DFT results

optB88-vdW predicts that the (11-20) surface of ZrSiC2 [R3m] (8.2 Å film) has an IP of 3.67 eV.
rev-vdW-DF2 gives an ultrathin sheet of orthorhombic Sb2Se3 [Pnma] (2 layers thick) an IP of 5.21 eV. Measurements on Sb2Se3 (orthorhombic, Pbnm setting, Pnma) find an ionisation energy of 5.13 eV ((100) face, XPS valence band edge and secondary electron cut-off).
r2SCAN+D3(BJ) gives an ultrathin sheet of GeAsSe [Pnna] (layer count 1) an IP of 5.92 eV.
PBEsol predicts that the (11-20) facet of PtCs2C2 [P-3m1] (5.8 Å thin film) has an IP of 1.04 eV.
PBE+D3(BJ) predicts that a sheet of Bi2Se3 has an IP of 5.91 eV.
vdW-DF-C09 gives the (0 1 0) facet of Ta2O5 [Pmmn] (19.5 Å thin film) an IP of 5.54 eV.
revPBE gives the (0 1 0) facet of ZrHfO4 [Cmmm] (13.8 Å thin film) an IP of 7.19 eV.
PBEsol gives the (10-10) facet of 2H-AlP (6.7 Å thin film) an IP of 5.77 eV.
PBE predicts that the (010) surface of AlTaO4 [Pbcn] (5.6 Å film) has an IP of 7.50 eV.
PBEsol predicts that the (110) surface of 3C-SiC [F-43m] (6.2 Å film, hydrogen-capped) has an IP of 5.15 eV.
PBEsol gives the (11-20) facet of SnPb4SeTe4 [R3m] (4.5 Å thin film) an IP of 4.71 eV.
r2SCAN predicts that a (111)-cut slab of CaCl2 (~8 Å thick, outermost Cl replaced by I) has an IP of 7.43 eV.